First-principles data

| crystal | space group | case | observed | theory | remark | result |
|---|---|---|---|---|---|---|
| CaInAlSe4 | I-4 | +2% biaxial strain in the (100) plane | - | DFT-LDA | - | V/N 26.9 A^3/atom |
| ordered In0.5Al0.5N | P-3m1, no. 164 | - | - | DFT-LDA | - | V/N 12.2 A^3/atom |
| 2H delafossite CuCrO2 | - | AFM ↑↓↑↓ | CuCrO2 (R-3m): ordered moment 2.8 μB (for Cr, give or take 0.2, the largest moment of an elliptical helix, at 5 K, by neutron diffraction, on a single crystal) | AM05 | - | largest on-site spin moment 2.791 Bohr magnetons; E − E(FM start) -2.983 meV per Cr atom |
| Nb2Co2GeSi | Pmc2_1, no. 26 | under 4 GPa pressure | - | r2SCAN meta-GGA | - | electronic density of states near the Fermi level (within about 0.4 eV) 0.486 states/eV per atom |
| ZnAg2C2O6 | P-3, no. 147 | - | - | MGGAC | doubtful | hole effective mass (harmonic mean over directions) 2.141 m_e |
| ordered Sn0.75Si0.25O2 | C222, no. 21 | - | - | SG4 | - | effective mass of electrons 0.26 m_e |
| AlAsO4 | C2, no. 5 | - | - | r2SCAN meta-GGA | - | effective mass of electrons 0.69 m_e |
| Co4Fe3Ni | P-4m2, no. 115 | - | - | SevenNet-l3i5 (machine-learned potential) | - | heat of formation -0.06 eV/atom |
| Li2MgF4 | Cmmm, no. 65 | - | - | ωB97X | - | computed energy gap 15.26 eV |
| V4AuAlGe2 | P-6m2, no. 187 | - | - | DFT (PBEsol) | - | V/N 14.3 A^3/atom |
| Cu3AsSe4 | I-42m, no. 121 | - | a = 5.57, c = 10.957 Å (298 K), density 5.61 g/cm³ | r2SCAN meta-GGA | - | unit-cell parameter a 5.567 Å; lattice parameter c 11.06 Å; ρ_calc 5.636 g/cm3; average nearest-neighbor distance 2.393 Å; shortest Cu nearest-neighbour distance 2.381 Å; first-shell Cu bond distance (max.) 2.406 Å |
| CaPAsO6 | P312, no. 149 | - | - | HSE06 hybrid DFT | doubtful | hole effective mass (harmonic mean over directions) 5.432 m_e |
| HfTi2VO8 | C222, no. 21 | +1.6% (100) biaxial strain | - | DFT-LDA | - | electronic density of states near the Fermi level (within about 0.4 eV) 0.343 states/eV per atom; DOS spin polarization near E_F 80.89 %; largest on-site spin moment 0.714 Bohr magnetons |
| Sr2FeNbO6 | C2/m, no. 12 | - | - | HSE06 hybrid DFT | not the ground state | unit-cell parameter a 9.695 Å; cell parameter along the b axis 5.598 Å; lattice parameter c 5.622 Å; ρ_calc 5.610 g/cm3; average nearest-neighbor distance 2.092 Å; β (conventional cell) 125.4 ° |
| Rh3Pt4 | Immm | -2.4% uniaxial strain along [001] | - | r2SCAN meta-GGA | - | electronic density of states near the Fermi level (within about 0.2 eV) 1.703 states/eV per atom; strain energy E_s 8.656 meV per atom; σ_uniaxial (tensile > 0) -8.447 GPa |
| Ti3FeO6 | Cmc21 | - | - | r2SCAN meta-GGA | - | largest on-site spin moment 3.263 Bohr magnetons |
| FeCo4Zn2Sn | P4/mmm, no. 123 | - | - | DFT (PBEsol) | - | electronic density of states near the Fermi level (within about 0.2 eV) 0.573 states/eV per atom; DOS spin polarization near E_F 3.34 %; largest on-site spin moment 2.714 Bohr magnetons; magnetocrystalline anisotropy per atom (positive favours an easy axis over an easy plane) -0.018 meV per atom; magnetocrystalline anisotropy energy per unit volume (positive values favor an easy axis) -0.235 MJ/m³; μ_orb of the most magnetic element 0.052 Bohr magnetons |
| Zn2MoO4 | C2/c, no. 15 | - | - | MACE-MPA-0 (machine-learned potential) | - | V/N 14.5 A^3/atom |
| Cs2BaCdAs2 | I4mm, no. 107 | - | - | r2SCAN meta-GGA | doubtful: two programs disagree under PBEsol | hole effective mass (harmonic mean over directions) 4.888 m_e |
| GdTe2 | P4/nmm, no. 129 | uniaxial strain ∥ [001]: +2% | - | N12-SX | - | computed energy gap 0.00 eV |
| Co4PdPt3 | Cm, no. 8 | strained +0.75% in shear between [100] and [010] | - | r2SCAN meta-GGA | - | electronic density of states near the Fermi level (within about 0.2 eV) 0.699 states/eV per atom; DOS spin polarization near E_F -65.77 %; largest on-site spin moment 2.138 Bohr magnetons |
| C2H4Sb4 | Cc, no. 9 | under 1.5 GPa pressure | - | DFT-LDA | - | V/N 15.9 A^3/atom |
| HfSnSe4 | C2/m, no. 12 | - | - | DFT-LDA | - | computed energy gap 0.00 eV |
| Ti2IrCo | R-3m | - | - | HSE12s | - | computed energy gap 0.00 eV |
| Ti3Ni4Ge4 | Immm, no. 71 | -0.5% (001) biaxial strain | - | r2SCAN meta-GGA | - | V/N 13.6 A^3/atom |
| Ca2Ag4Zn3Ga | P-4m2, no. 115 | - | - | DFT (PBEsol) | doubtful | electronic density of states near the Fermi level (within about 0.2 eV) 0.408 states/eV per atom |
| WSn2S6 | C2/m, no. 12 | in the unit cell of WV2S6 | - | r2SCAN+rVV10 | - | average nearest-neighbor distance 2.423 Å; mean distance d_avg of the 6 nearest atoms from the Sn site 2.465 Å |
| Hf3NbCN2 | Imm2, no. 44 | - | - | DFT (PBEsol) | - | heat of formation -1.25 eV/atom |
| RhFe3 | Pmmn, no. 59 | - | - | DFT (PBEsol) | doubtful | speed of sound (longitudinal, polycrystalline) 5.964 km/s; aggregate shear-wave velocity V_S 3.633 km/s; θ_D from elastic constants 535.5 K |
| AgInSe2 | P3m1, no. 156 | - | - | DFT-LDA | - | mean magnitude of the group velocity on the Fermi surface 2.851 10⁵ m/s |
| NbCo6Ag5 | Cmmm, no. 65 | - | - | DFT (PBEsol) | - | speed of sound (longitudinal, polycrystalline) 5.013 km/s; aggregate shear-wave velocity V_S 2.564 km/s; θ_D from elastic constants 358.9 K |
| Mg2GePbP4 | I-4 | - | - | r2SCAN meta-GGA | - | V/N 24.1 A^3/atom |